* monoclinic LuScC3N6 (Cm, no. 8): PET-OMat-S (machine-learned potential) volume 11.7 Å³ per atom
* rhombohedral Ir4As4Te3Se (R3, no. 146): HSE06 hybrid DFT volume 19.1 Å³ per atom
* orthorhombic BaSr3Mg4Bi4S2 (Amm2, no. 38): r2SCAN meta-GGA volume 30.0 Å³ per atom
* tetragonal HgSnBi2 (P4/mmm, no. 123): GGA-PBEsol volume 27.7 Å³ per atom
* orthorhombic Fe5SbAs3 (Imm2, no. 44): GGA-PBEsol volume 13.8 Å³ per atom
* tetragonal VTa8 (I4/mmm, no. 139): r2SCAN meta-GGA volume 17.6 Å³ per atom
* monoclinic Ba2SbSnAs (P21/m, no. 11): GGA-PBEsol volume 37.4 Å³ per atom
* SrPdSn2 (Pnma): PET-OMAD-S (machine-learned potential) volume 24.2 Å³ per atom
* Hf3Pd2Al3 (P-62m), -1% uniaxial strain along [1-100]: HSE12s volume 18.3 Å³ per atom
* Ta4AlGa (Cmmm): LAK volume 17.8 Å³ per atom
* monoclinic TlInS (C2/m, no. 12): PET-MAD-S 1.6 (machine-learned potential) volume 28.1 Å³ per atom
* Sc3RuCoGa4 (P-6), -0.8% biaxial strain in the (0001) plane: r2SCAN meta-GGA volume 16.2 Å³ per atom
* SnGe3Se2Te2 (R3m), -0.75% uniaxial strain along [1-100]: rev-vdW-DF2 volume 26.4 Å³ per atom
* orthorhombic YNiPb2 (Cmcm, no. 63): MACE-MPA-0 (machine-learned potential) volume 25.0 Å³ per atom
* orthorhombic VCo4Ga3 (Cmcm, no. 63), at a pressure of 2.5 GPa: SevenNet-0 (machine-learned potential) volume 11.8 Å³ per atom
* tetragonal LaRuAuGa2 (P4/nmm, no. 129): rVV10 volume 20.9 Å³ per atom
* InN (R3m): GGA-PBEsol volume 15.5 Å³ per atom; vs experiment: InN (P63mc): volume 15.39 Å³/atom (diffraction)
* rhombohedral indium trifluoride (R-3c, no. 167), (0001) in-plane biaxial strain of -1%: r2SCAN meta-GGA (remark: doubtful: the pseudopotential, basis or grid may have caused an error) volume 14.4 Å³ per atom; vs experiment: unstrained InF3 (R-3c): volume 15.19 Å³/atom (diffraction)
* tetragonal MnW3Co8 (P-4m2, no. 115): r2SCAN meta-GGA volume 12.2 Å³ per atom
* trigonal WPdTe3Se (P3m1, no. 156): DFT-LDA volume 23.0 Å³ per atom
* hexagonal Mg3Ni2PdGa3 (P-6, no. 174), ε_[11-20] = +2%, uniaxial: optPBE-vdW volume 15.8 Å³ per atom
* hexagonal NaCaLuH6 (P-6, no. 174): BEEF-vdW volume 11.1 Å³ per atom
* triclinic C8H26Al2N4 (P-1, no. 2), (001) in-plane biaxial strain of +2%: r2SCAN+D3(BJ)-ATM volume 8.5 Å³ per atom
* tetragonal NbNi2Al (P4/mmm, no. 123): r2SCAN meta-GGA volume 12.8 Å³ per atom